First-principles data

compound & symmetry & case & experiment & theory & remark & result \\
\hline
Cs2PbZnBr6 & Pmm2, No. 25 & pressure: 3 GPa & - & HSE06@PBE & - & calculated lowest direct band-gap energy E_dir 2.711 eV \\
CdCoTe2 & P-4m2, No. 115 & - & - & MACE-MPA-0 (machine-learned potential) & - & polycrystalline shear modulus in the Voigt-Reuss-Hill approximation 12.98 GPa; isotropic Young's modulus in the Voigt–Reuss–Hill (VRH) scheme 34.72 GPa; max. Γ phonon freq. (computed cell) 200.2 cm^-1; Poisson's ratio νH in the Hill approximation 0.338; polycrystalline longitudinal sound velocity 3.015 km/s; aggregate shear-wave velocity VS 1.493 km/s \\
lanthanum yttrium oxide (LaYO3) & P3m1, No. 156 & - & - & PBE0 & - & calculated lowest direct band-gap energy E_dir 6.785 eV \\
In2GaAlS6 & P-6m2, No. 187 & - & - & PBEsol+D3(BJ)-ATM & - & hole effective mass (harmonic mean over directions) 0.787 mₑ; polycrystalline shear modulus in the Voigt-Reuss-Hill approximation 30.27 GPa; isotropic Young's modulus in the Voigt–Reuss–Hill (VRH) scheme 81.49 GPa; single-crystal elastic constant C11 122.2 GPa; single-crystal elastic constant C12 89.92 GPa \\
Bi2VAsO8 & I-4, No. 82 & -0.8% (110) biaxial strain & - & DFT-PBEsol & doubtful & electron band mass 2.32 mₑ \\
Zn2SSe & R-3m, No. 166 & - & - & vdW-DF & - & near-Fermi-level density of states (DOS, window half-width ≈ 0.2 eV) 0.160 states/eV per atom; ⟨vF⟩ 3.392 10⁵ m/s \\
TaPbSe2 & P-6m2 & -2% uniaxial strain along [11-20] & unstrained TaPbSe2 (P-6m2): volume = 23.96 Å³/atom (diffraction) & DFT-PBE & - & atomic volume 24.6 A^3/atom \\
ScInN2 & I41/amd, No. 141 & pressure: 10 GPa & - & DFT-PBEsol & - & atomic volume 11.4 A^3/atom \\
ruthenium (Ru) & Fm-3m, No. 225 & - & Ru (P63/mmc): volume = 13.55 Å³/atom (diffraction) & DFT-PBEsol & - & atomic volume 13.4 A^3/atom \\
Pr2CrC2 & Pnma, No. 62 & - & - & DFT-PBE & - & cell length a 6.534 angstrom; lattice parameter b 5.359 angstrom; unit-cell parameter c 10.28 angstrom \\
NiCuSn2 & Pnnm, No. 58 & - & - & WC & without LO-TO splitting & ω_max(Γ) 262 cm^-1 \\
GdAgPb & P63/mmc, No. 194 & - & - & PET-OMat-S (machine-learned potential) & - & lowest ω_opt(Γ) (< 0 if imaginary) -65.87 cm^-1 \\
Al3PAs2 & I-4m2, No. 119 & - & - & PW91 & - & enthalpy of formation -0.57 eV/atom \\
W3MoGeSi7 & Cm, No. 8 & - & - & optB88-vdW & doubtful: it includes the strain energy of another functional's geometry & enthalpy of formation -0.13 eV/atom \\
Cu3PdN & Pm-3m, No. 221 & +3% biaxial strain in (110), no Poisson relaxation & - & rSCAN & - & near-Fermi-level density of states (DOS, window half-width ≈ 0.2 eV) 0.102 states/eV per atom \\
InAlPAs & R3m, No. 160 & - & - & DFT-PBEsol & - & ρ 4.276 g/cm3; average nearest-neighbor distance 2.470 angstrom; cell length a 4.073 angstrom; unit-cell parameter c 20.09 angstrom; average distance from the As site to its 4 nearest neighbors 2.535 angstrom \\